Formula & Symmetry & Case & Theory & Remark & Result & experiment \\
\hline
PtNiGeSi & Pmn2$_{1}$, no. 31 & (100)-plane biaxial strain: +0.75% & DFT (PBEsol) & - & lattice constant a 3.497 Å; lattice constant b 5.489 Å; lattice constant c 5.920 Å; density 10.36 g/cm³; mean distance to the nearest neighbour 2.372 Å; shortest distance from Ni to its first shell of neighbours 2.410 Å & - \\
WReS$_{4}$ & - & free-standing 2D crystal & DFT (r2SCAN) & - & lattice constant a 3.187 Å; lattice constant b 5.538 Å; mean distance to the nearest neighbour 2.390 Å; height between the outermost atoms 3.195 Å & - \\
Pt$_{2}$Pd$_{2}$GeSi$_{3}$ & Pm, no. 6 & (001)-plane biaxial strain: -1.6% & DFT (PBEsol) & - & lattice constant a 5.511 Å; lattice constant b 3.520 Å; lattice constant c 6.122 Å; density 10.62 g/cm³; mean distance to the nearest neighbour 2.424 Å; shortest distance from Ge to its first shell of neighbours 2.469 Å & - \\
α-Zr & P6$_{3}$/mmc, no. 194 & under 8 GPa pressure & DFT (PBEsol) & - & lattice constant a 3.094 Å; lattice constant c 5.039 Å; density 7.254 g/cm³; mean distance to the nearest neighbour 3.089 Å; shortest distance from Zr to its first shell of neighbours 3.089 Å; longest distance from Zr to its first shell of neighbours 3.094 Å & Zr (P63/mmc) at ambient pressure: density 6.506 g/cm³ (at STP); Zr (cph, P63/mmc) at ambient pressure: a = 3.23, c = 5.15 Å \\
behierite (BTaO$_{4}$) & - & - & DFT (PBEsol) & - & lattice constant a 6.221 Å; lattice constant c 5.491 Å; density 7.993 g/cm³; mean distance to the nearest neighbour 1.567 Å & a = 6.213, c = 5.486 Å (zircon type), density 7.86 g/cm³ (behierite) \\
Ni$_{4}$SiGe$_{3}$ & Pmn2$_{1}$, no. 31 & uniaxial [001] strain of +3% & DFT (LDA) & doubtful & lattice constant a 3.288 Å; lattice constant b 10.53 Å; longest distance from Ni to its first shell of neighbours 2.820 Å & - \\
Ba$_{3}$TiMn$_{2}$O$_{9}$ & Cmm2, no. 35 & - & PBE+U & - & lattice constant a 5.584 Å; lattice constant b 16.75 Å; lattice constant c 4.147 Å & - \\
Fe2S3 & R-3c & +1.6% biaxial strain in the (0001) plane & DFT (PBE) & - & lattice constant a 5.929 Å; lattice constant c 13.81 Å; density 4.926 g/cm³; mean distance to the nearest neighbour 2.266 Å; shortest distance from Fe to its first shell of neighbours 2.266 Å; longest distance from Fe to its first shell of neighbours 2.275 Å & unstrained Fe2S3 (phase not stated): density 4.3 g/cm³ (293 K) \\
AlB5P6 & Amm2 & - & PBE+D3(BJ) & - & lattice constant a 6.804 Å; lattice constant b 3.282 Å; lattice constant c 17.51 Å; density 2.267 g/cm³; mean distance to the nearest neighbour 1.884 Å; shortest distance from B to its first shell of neighbours 1.788 Å & - \\
Mn$_{3}$AlC & Pm$\bar{3}$m, no. 221 & - & DFT (PBE) & - & lattice constant a 3.800 Å; density 6.168 g/cm³; mean distance to the nearest neighbour 2.057 Å; shortest distance from Al to its first shell of neighbours 2.687 Å; longest distance from Al to its first shell of neighbours 2.687 Å & a = 3.872 Å (E2_1) \\
PbAl$_{2}$ZrO$_{6}$ & I$\bar{4}$2m, no. 121 & under 5 GPa pressure & DFT (r2SCAN) & - & lattice constant a 5.179 Å; lattice constant c 7.537 Å; density 7.367 g/cm³; mean distance to the nearest neighbour 1.982 Å; shortest distance from Zr to its first shell of neighbours 2.124 Å; longest distance from Zr to its first shell of neighbours 2.124 Å & - \\
YSc$_{2}$AlN$_{4}$ & Cm, no. 8 & Cm chemical order, 54% hetero-pairs & DFT (PBEsol) & - & lattice constant a 10.44 Å; lattice constant b 3.152 Å; lattice constant c 5.580 Å; density 4.792 g/cm³; mean distance to the nearest neighbour 2.148 Å & - \\
wurtzite InN & P63mc & - & DFT (PBEsol) & - & lattice constant a 3.541 Å; lattice constant c 5.722 Å; density 6.886 g/cm³; mean distance to the nearest neighbour 2.159 Å & a = 3.54, c = 5.74 Å (wurtzite), density 6810 kg/m³ (wurtzite, 300 K) \\
NbTeF$_{2}$ & P4/mmm, no. 123 & (001)-plane biaxial strain: +3.6% & DFT (PBEsol) & - & lattice constant a 4.189 Å; lattice constant c 5.348 Å; density 4.574 g/cm³; mean distance to the nearest neighbour 2.239 Å; shortest distance from Nb to its first shell of neighbours 2.095 Å; longest distance from Nb to its first shell of neighbours 2.095 Å & - \\
Ga$_{3}$NO$_{3}$ & R$\bar{3}$m, no. 166 & uniaxial [11$\bar{2}$0] strain of +1% & DFT (PBE) & - & lattice constant a 5.926 Å; lattice constant c 14.75 Å; density 5.984 g/cm³; mean distance to the nearest neighbour 1.946 Å; shortest distance from O to its first shell of neighbours 1.935 Å; longest distance from O to its first shell of neighbours 2.117 Å & - \\
double perovskite Ba₂FeMoO₆ & Fm3̄m & - & DFT (PBE) & - & lattice constant a 8.131 Å; density 6.455 g/cm³; mean distance to the nearest neighbour 2.158 Å; shortest distance from O to its first shell of neighbours 1.960 Å; longest distance from O to its first shell of neighbours 2.106 Å & a = 8.06 Å (double perovskite) \\
Hf2V3N5 & R-3m & -0.8% biaxial strain in the (0001) plane & DFT (PBEsol) & - & lattice constant a 3.001 Å; lattice constant c 36.66 Å; density 10.10 g/cm³; mean distance to the nearest neighbour 2.108 Å; shortest distance from N to its first shell of neighbours 2.064 Å; longest distance from N to its first shell of neighbours 2.203 Å & - \\
AgLi$_{2}$CuS$_{2}$ & P$\bar{6}$m2, no. 187 & under 4 GPa pressure & DFT (PBEsol) & - & lattice constant a 4.033 Å; lattice constant c 6.149 Å; density 4.781 g/cm³; mean distance to the nearest neighbour 2.478 Å; shortest distance from Ag to its first shell of neighbours 2.329 Å; longest distance from Ag to its first shell of neighbours 2.329 Å & - \\
SnSSe & - & free-standing 2D crystal & DFT (PBE) & - & lattice constant a 3.781 Å; lattice constant b 19.60 Å; mean distance to the nearest neighbour 2.641 Å; height between the outermost atoms 3.303 Å & - \\
Sn$_{2}$Cd$_{2}$Se$_{3}$Te & Pmmm, no. 47 & (001)-plane biaxial strain: +1.5% & DFT (PBE) & - & lattice constant a 4.312 Å; lattice constant b 6.024 Å; lattice constant c 8.437 Å; density 6.265 g/cm³; mean distance to the nearest neighbour 2.964 Å; shortest distance from Sn to its first shell of neighbours 2.931 Å & - \\
PtNiSi$_{2}$ & Pmc2$_{1}$, no. 26 & - & DFT (PBEsol) & - & lattice constant a 3.449 Å; lattice constant b 5.780 Å; lattice constant c 5.346 Å; density 9.659 g/cm³; mean distance to the nearest neighbour 2.317 Å; shortest distance from Si to its first shell of neighbours 2.295 Å & - \\
LiGe$_{2}$C$_{4}$ & Amm2, no. 38 & - & DFT (PBE) & - & lattice constant a 3.573 Å; lattice constant b 4.815 Å; lattice constant c 10.32 Å; density 3.745 g/cm³; mean distance to the nearest neighbour 1.718 Å & - \\
AlSb & I-4m2 & - & DFT (PBEsol) & - & lattice constant a 5.426 Å; lattice constant c 3.090 Å; density 5.430 g/cm³; mean distance to the nearest neighbour 2.821 Å; shortest distance from Al to another atom 2.821 Å & AlSb (cubic, F-43m): density 4.26 g/cm³ (298 K) \\
21R-SiC & R3m, no. 160 & uniaxial [0001] strain of -1% & DFT (PBEsol) & - & lattice constant a 3.084 Å; lattice constant c 52.37 Å; density 3.242 g/cm³; mean distance to the nearest neighbour 1.878 Å; shortest distance from Si to its first shell of neighbours 1.876 Å; longest distance from Si to its first shell of neighbours 1.885 Å & unstrained SiC (21R, R3m): a = 3.079, c = 52.89 Å; unstrained SiC (α, P63mc): density 3.17 g/cm³ (ceramic, sintered with B and Al additions, about 99% dense) \\
B1 NaI & - & - & DFT (r2SCAN) & - & lattice constant a 6.450 Å; density 3.711 g/cm³; mean distance to the nearest neighbour 3.225 Å & a = 6.47 Å (fcc, 298 K), density 3.67 g/cm³ (nominal density) \\
Al5P3As2 & R3m & +4.5% biaxial strain in the (0001) plane & DFT (PBEsol) & - & lattice constant a 4.104 Å; lattice constant c 47.00 Å; density 2.744 g/cm³; mean distance to the nearest neighbour 2.409 Å; shortest distance from P to its first shell of neighbours 2.373 Å; longest distance from P to its first shell of neighbours 2.467 Å & - \\
Co$_{2}$NiAl & C2/m, no. 12 & - & DFT (PBEsol) & - & lattice constant a 8.360 Å; lattice constant b 2.595 Å; lattice constant c 4.164 Å; density 7.701 g/cm³; mean distance to the nearest neighbour 2.434 Å; β of the conventional cell 103.6 ° & - \\
YScInN$_{3}$ & P$\bar{3}$m1, no. 164 & (0001)-plane biaxial strain: +1% & DFT (PBE) & - & lattice constant a 3.377 Å; lattice constant c 16.16 Å; density 6.051 g/cm³; mean distance to the nearest neighbour 2.353 Å; shortest distance from N to its first shell of neighbours 2.297 Å; longest distance from N to its first shell of neighbours 2.421 Å & - \\
Hf$_{2}$ZrSe$_{6}$ & P$\bar{3}$m1, no. 164 & (0001)-plane biaxial strain: -1.2% & PBE+D3(BJ) & - & lattice constant a 3.678 Å; lattice constant c 18.28 Å; density 7.152 g/cm³; mean distance to the nearest neighbour 2.664 Å; shortest distance from Hf to its first shell of neighbours 2.659 Å; longest distance from Hf to its first shell of neighbours 2.659 Å & - \\
Sr3V2O8 & R-3m & +2.4% uniaxial strain along [0001] & DFT (PBEsol) & - & lattice constant a 5.533 Å; lattice constant c 20.53 Å; density 4.510 g/cm³; mean distance to the nearest neighbour 1.895 Å; shortest distance from V to its first shell of neighbours 1.706 Å; longest distance from V to its first shell of neighbours 1.715 Å & unstrained Sr3V2O8 (R-3m): a = 5.62, c = 20.113 Å (powder, 295 K, X-ray diffraction) \\
CdZnSe$_{2}$ & R$\bar{3}$m, no. 166 & - & DFT (PBE) & - & lattice constant a 3.919 Å; lattice constant c 19.37 Å; density 6.492 g/cm³; mean distance to the nearest neighbour 2.743 Å & - \\
AgCrSSe & R3m, no. 160 & under 3 GPa pressure & DFT (PBE) & - & lattice constant a 3.589 Å; lattice constant c 20.62 Å; density 5.867 g/cm³; mean distance to the nearest neighbour 2.426 Å; shortest distance from Se to its first shell of neighbours 2.536 Å; longest distance from Se to its first shell of neighbours 2.765 Å & - \\